{"formula": "CuAlSSe", "sg": "Cm", "case": "Sb substituting for Se, under -2.25% of biaxial strain in the (11-20) plane (on the ordered crystal's own axes), 1 in 9", "xc": "GGA-PBE", "computed widest gap near the Fermi level [eV]": 0.362, "computed gap between filled and empty levels [eV]": 0.000}
{"formula": "MgCd", "sg": "Pmma", "case": "(110) surface, 5.5 Å film", "xc": "GGA-PBEsol", "work function [eV]": 4.1}
{"formula": "Li2SiO3", "sg": "Cmc2_1, #36", "xc": "HSE06@PBE", "computed smallest direct gap [eV]": 7.516}
{"formula": "GeSiO4", "sg": "I4_1md, #109", "xc": "GGA-PBEsol", "energy of formation [eV/atom]": -2.2}
{"formula": "Sn3Se2Te", "sg": "P-3m1", "case": "neutral Se vacancy, 24-atom cell, from the pure elements", "xc": "PET-OMat-S (machine-learned potential)", "defect formation energy [eV]": 1.9}
{"formula": "CdHgSTe(11-20)", "sg": "P3m1, #156", "case": "8.9 Å film", "xc": "PBEsol+D3(BJ)", "electron affinity [eV]": 4.5}
{"formula": "VSi3C4", "sg": "P3m1, #156", "case": "substitutional N impurity at the C site (N_C) (site 4 of 4), 1 in 16", "xc": "GGA-PBE", "lattice constant a [Å]": 3.085, "lattice constant c [Å]": 10.39, "mean distance from the doped site to its 4 nearest neighbours [Å]": 1.934, "change in volume per atom [%]": -0.717}
{"formula": "Sc5AlN6", "sg": "P2/m, #10", "xc": "GGA-PBEsol", "volume [Å³/atom]": 11}
{"formula": "CaAlAs", "sg": "P3m1, #156", "xc": "GGA-PBEsol", "density of states within about 0.4 eV of the Fermi level [states/eV per atom]": 0.119}
{"formula": "SnGeSi4N8", "sg": "Pm, #6", "case": "neutral Si vacancy (V_Si) (site 1 of 4), 28-atom cell", "xc": "AM05", "computed widest gap near the Fermi level [eV]": 1.959, "computed gap between filled and empty levels [eV]": 0.000}
{"formula": "InAl2AsSb2(010)", "sg": "Cm, #8", "case": "8.7 Å film", "xc": "PBE+D4", "electron affinity [eV]": 3.9}
{"formula": "β-InSe", "sg": "P63/mmc", "case": "sheet, 3 layers", "experiment": "bulk InSe (P63/mmc): band gap 1.28 eV", "xc": "LDA", "computed band gap [eV]": 0.6}
{"formula": "InAlN2", "sg": "P3m1", "case": "neutral N interstitial, 36-atom cell", "experiment": "Al0.5In0.5N (alloy, wurtzite, P63mc): optical gap 2.56 eV (film, sputtered on sapphire, degenerate n-type 10^20-10^21 cm-3, Burstein-Moss shifted)", "xc": "HSE", "computed widest gap near the Fermi level [eV]": 1.247, "computed gap between filled and empty levels [eV]": 1.247, "net spin moment of the cell [μB]": 1, "largest spin moment on one atom [μB]": 0.415}
{"formula": "CaMgF4", "sg": "Cmmm, #65", "xc": "GGA-PBEsol", "remark": "doubtful: it includes the strain energy of another functional's geometry", "energy of formation [eV/atom]": -3.7}
{"formula": "Si7Ge", "sg": "Cm, #8", "case": "neutral Ge vacancy (V_Ge), 32-atom cell", "xc": "HSE06@PBE", "remark": "doubtful: the cell, or its vacuum, may be too small for this result", "computed widest gap near the Fermi level [eV]": 0.783, "computed gap between filled and empty levels [eV]": 0.783}
{"formula": "WSTe", "sg": "P3m1, #156", "case": "neutral Te interstitial (Te_i), 36-atom cell, from the pure elements", "xc": "PBE+D3(BJ)", "defect formation energy [eV]": 2.2}
{"formula": "HfSnO4(010)", "sg": "Pnc2, #30", "case": "4.9 Å film", "xc": "vdW-DF-C09", "ionization energy [eV]": 7.6}
{"formula": "rock salt CsCl(001)", "case": "7.1 Å film", "experiment": "bulk CsCl (Pm-3m): band gap 8.3 eV", "xc": "r²SCAN", "computed band gap [eV]": 5.4}
{"formula": "InGaP2", "sg": "P3m1", "experiment": "InGaP2 (phase not stated): band gap 1.86 eV (lattice-matched to GaAs; varies with ordering)", "xc": "HSEsol", "computed widest gap near the Fermi level [eV]": 1.362, "computed gap between filled and empty levels [eV]": 1.362}
{"formula": "δ′-Ti2N", "sg": "I41/amd", "case": "neutral N vacancy, 30-atom cell, Ti-rich", "xc": "SevenNet-0 (machine-learned potential)", "defect formation energy [eV]": 0.3}
{"formula": "Cd2HgTe3", "sg": "I-4m2", "case": "(100) surface, 4.7 Å film", "xc": "r2SCAN+D4", "electron affinity [eV]": 3.8}
{"formula": "Cd2Zn2S3Te", "sg": "P3m1, #156", "xc": "GGA-PBE", "lattice constant a [Å]": 4.119, "lattice constant c [Å]": 13.78}
{"formula": "InGaPAs", "sg": "R3m, #160", "case": "substitutional Si impurity at the As site (Si_As) (next to 4 Ga), 1 in 8", "xc": "LDA", "remark": "doubtful: it includes the strain energy of another functional's geometry", "substitution energy [eV]": 1.2}
{"formula": "delta-GaSe", "sg": "P6_3mc, #186", "case": "isolated sheet, 1 layer", "experiment": "GaSe (P-6m2): ionisation energy 5.4 eV (ultraviolet photoemission in ultrahigh vacuum)", "xc": "PBE0@PBE", "ionization energy [eV]": 6.6}